{"compound": "ScAlO3", "space_group": "C2/c", "method": "TPSS", "harmonic mean of the directional hole effective masses [m₀]": 0.914}
{"compound": "rhombohedral ordered CdSe₀.₅Te₀.₅", "space_group": "R3̄m", "method": "PBE", "theoretical density [g/cc]": 6.822, "mean nearest-neighbour distance [Å]": 2.939, "lattice constant a [Å]": 4.180, "cell length c [Å]": 20.82, "average Cd-site bond length (6 nearest neighbors) [Å]": 2.974}
{"compound": "CdSb", "space_group": "P63/mmc", "method": "r²SCAN", "N(E) within ~0.2 eV of E_F [states/eV per atom]": 0.480, "⟨v_F⟩ [10⁵ m/s]": 9.718}
{"compound": "ZrAlB4", "space_group": "Pmmm", "system": "-1% biaxial strain in the (001) plane", "method": "PET-MAD-S 1.6 (machine-learned potential)", "average volume per atom [Å³/atom]": 9}
{"compound": "monoclinic RbK₅Cl₆", "space_group": "C2/m", "method": "PBE", "calculated energy band gap [eV]": 5.3}
{"compound": "orthorhombic CaZrO₃", "space_group": "Pnma", "lab value": "volume = 12.87 Å³/atom (diffraction)", "method": "PET-OMat-S (machine-learned potential)", "average volume per atom [Å³/atom]": 14}
{"compound": "InSbNi2O6", "space_group": "R3", "method": "PBE", "net magnetization [μB/atom]": 0.0}
{"compound": "SnO₂", "system": "atomically thin sheet", "method": "PET-OMAD-S (machine-learned potential)", "average in-plane Young's modulus Y_2D [N/m]": 119.8}
{"compound": "HfZrTi2O8", "space_group": "C222", "system": "-1.5% biaxial strain in the (001) plane", "method": "PBEsol", "lattice constant a [Å]": 5.409, "cell length b [Å]": 9.934, "cell length c [Å]": 5.589, "theoretical density [g/cc]": 5.457, "mean nearest-neighbour distance [Å]": 1.971, "shortest Ti–X distance (X in the first shell) [Å]": 1.953}
{"compound": "tetragonal SrPbNb₂O₆", "space_group": "P4/mmm", "system": "-1% [001] uniaxial strain", "method": "PBE", "mean ε_trans [%]": 0.258}
{"compound": "orthorhombic NbRu₃O₈", "space_group": "Cmmm", "system": "pressure: 4 GPa", "method": "PBE", "N(E) within ~0.4 eV of E_F [states/eV per atom]": 0.523}
{"compound": "monoclinic AuCu₅Sn₄Bi₂", "space_group": "Cm", "system": "(001) in-plane biaxial strain of -0.75%", "method": "PET-OMAD-S (machine-learned potential)", "E_strain [meV/atom]": 0.929, "half-trace of the in-plane stress tensor (compression negative) [GPa]": -1.006}